CsKLi2ZrTe4 [P2] (on the lattice of CsKLi2ZrSe4) was studied in DFT-PBEsol (remark: without LO-TO splitting), where its maximum zone-center phonon frequency (no LO-TO splitting) equals 439 1/cm.
Within DFT-HSE06, cubic BaTe (barium telluride) [No. 221] (remark: without LO-TO splitting) is found to have a maximum zone-center phonon frequency (no LO-TO splitting) of 68 1/cm.
hexagonal InScSe2 [No. 194] (+2% (0001) biaxial strain, out-of-plane dimension fixed) was studied in DFT-PBEsol (remark: without LO-TO splitting), where its maximum zone-center phonon frequency (no LO-TO splitting) equals 277 1/cm.
Within DFT (LDA), tetragonal MnAlGe (manganese aluminum germanide) [No. 107] (remark: without LO-TO splitting) is found to have a maximum zone-center phonon frequency (no LO-TO splitting) of 406 1/cm.
delafossite CoPdO2 [No. 166] ((0001) in-plane biaxial strain of -1.2%) was studied in DFT-HSE06 (remark: without LO-TO splitting), where its maximum zone-center phonon frequency (no LO-TO splitting) equals 761 1/cm. In the lab, unstrained CoPdO2 (delafossite, R-3m) shows a highest zone-centre phonon of 730 cm⁻¹ (single crystal).
monoclinic WKCsO2F4 [No. 8] ((001) in-plane biaxial strain of +3%) was studied in DFT-PBEsol (remark: without LO-TO splitting), where its maximum zone-center phonon frequency (no LO-TO splitting) equals 869 1/cm.
tetragonal PbCl4 (lead(IV) chloride) [No. 121] was studied in PBEsol+D3(BJ) (remark: without LO-TO splitting), where its maximum zone-center phonon frequency (no LO-TO splitting) equals 329 1/cm.
TiAs2S6 [R3] was studied in BEEF-vdW (remark: without LO-TO splitting), where its maximum zone-center phonon frequency (no LO-TO splitting) equals 381 1/cm.
Within DFT-PBEsol, orthorhombic SnCaBaO4 [No. 63] (remark: without LO-TO splitting) is found to have a maximum zone-center phonon frequency (no LO-TO splitting) of 757 1/cm.
monoclinic CaS2 (calcium disulfide) [No. 15] was studied in DFT-HSE06 (remark: without LO-TO splitting), where its maximum zone-center phonon frequency (no LO-TO splitting) equals 481 1/cm.
CdZnTe2 [Pmc21] (+3% shear strain between [100] and [001]) was studied in DFT-r2SCAN (remark: without LO-TO splitting), where its maximum zone-center phonon frequency (no LO-TO splitting) equals 176 1/cm.
CaLa2Ga3 [P4/mmm] was studied in DFT-PBEsol (remark: without LO-TO splitting), where its maximum zone-center phonon frequency (no LO-TO splitting) equals 179 1/cm.
Within PET-OMat-S (machine-learned potential), tetragonal MoTi2 [No. 139] (remark: without LO-TO splitting) is found to have a maximum zone-center phonon frequency (no LO-TO splitting) of 273 1/cm.
Within rVV10, ZrHfS3Te [P3m1] (-1% biaxial strain in the (0001) plane) (remark: without LO-TO splitting) is found to have a maximum zone-center phonon frequency (no LO-TO splitting) of 317 1/cm.
Within AM05, rhombohedral WTa4 [No. 166] (remark: without LO-TO splitting) is found to have a maximum zone-center phonon frequency (no LO-TO splitting) of 178 1/cm.
Within DFT-PBEsol, TiRuGa [P-62m] (remark: without LO-TO splitting) is found to have a maximum zone-center phonon frequency (no LO-TO splitting) of 324 1/cm.